DFT results

Crystal; Symmetry; Case; expt.; Method; Remark; Result
CrW3O12; Cm; external pressure of 10 GPa; -; r2SCAN meta-GGA; doubtful; conduction-band effective mass 1.50 m_0
W (tungsten); Fd-3m; -; -; DFT-LDA; -; D(E) averaged from about 0.2 eV below to about 0.2 eV above EF 1.350 states/eV per atom
IrFeO4; I41md; -; -; MACE-MPA-0 (machine-learned potential); without LO-TO splitting; highest Γ-point phonon frequency 623 cm^-1
Al5Cu3Pt2; P4/mmm; +2.4% strain applied along the [110] axis; -; DFT-LDA; -; D(E) averaged from about 0.2 eV below to about 0.2 eV above EF 0.274 states/eV per atom
TiNaSe2; C2/c; -; -; LAK; -; magnetization M 0.25 μ_B/atom
TaHf4Se5Te5; P3m1; -; -; rev-vdW-DF2; -; formation energy -0.95 eV per atom
TiInCu2LiSe4; P-42m; -; -; DFT (PBEsol); -; formation energy -0.61 eV per atom
Cd4HgZnTe6; P3m1; +3% uniaxial strain along [0001], other dimensions held; -; HSE06 hybrid DFT; -; "computed lowest direct band-gap energy E_dir 0.923 eV; energy relative to the unstrained structure 6.466 meV atom⁻¹; σ_uniaxial (tensile > 0) 2.119 GPa"
CrVO2; R-3m; at the lattice parameters of VMoO2; -; SOGGA; -; magnetization M 0.72 μ_B/atom
V4Co5Sb5; I-4; +1% biaxial strain in the (100) plane; -; WC; -; computed energy gap 0.60 eV
In2Zr5C3; R-3m; -; -; HSE06 hybrid DFT; -; computed energy gap 0.00 eV
MgHg2ZnTe4; P-4m2; -1% uniaxial strain along [001]; -; HSE06 hybrid DFT; -; average volume per atom 33.2 A^3/atom
VMgO3; Cmcm; -3% biaxial strain parallel to (010); -; WC; doubtful; conduction-band effective mass 2.41 m_0
ScTaN2O; P4mm; at 10 GPa; -; HSE06 hybrid DFT; doubtful; harmonic average of the effective mass of holes over crystal directions 0.513 m_0
Pt4MnY2As3; P-4m2; -; -; DFT-LDA; -; "D(E) averaged from about 0.2 eV below to about 0.2 eV above EF 0.648 states/eV per atom; spin polarization around the Fermi energy 18.37 %; highest spin magnetic moment among all atomic sites 3.483 μB"
O'3-NaNiO2; C2/m; +1.5% biaxial strain in the (001) plane, other dimensions held; -; DFT-LDA; -; magnetization M 0.25 μ_B/atom
NiMnGe4; P4/mmm; -; -; SCAN; -; magnetization M 0.56 μ_B/atom
SnPd6Hf; P4/mmm; -; -; vdW-DF2; -; D(E) averaged from about 0.2 eV below to about 0.2 eV above EF 0.185 states/eV per atom
C7H9N; C2/c; external pressure of 1.5 GPa; C7H9N (C2/c) at ambient pressure: volume = 9.41 Å³/atom (150 K, diffraction); HSE06+D3; -; average volume per atom 8.0 A^3/atom
BiIrS; P213; -2.4% strain applied along the [001] axis; -; r²SCAN+D3(BJ)+SOC; -; computed lowest direct band-gap energy E_dir 1.089 eV
PtSn2VSe8; P3m1; -0.8% strain applied along the [0001] axis; -; r²SCAN+rVV10; -; magnetization M 0.10 μ_B/atom
YS2 (yttrium disulfide); P21/c; -; -; r2SCAN meta-GGA; -; lowest optical phonon frequency at Γ (imaginary shown as negative) 83.81 cm^-1
AgPbSeF; P4/nmm; -2% biaxial strain in the (001) plane; -; r²SCAN+rVV10; -; computed lowest direct band-gap energy E_dir 1.902 eV
ordered BaSn0.25Ge0.75O3; P1; -2% biaxial strain parallel to (001); -; DFT (PBEsol); doubtful: two programs disagree under PBEsol; energy relative to the unstrained structure 5.077 meV atom⁻¹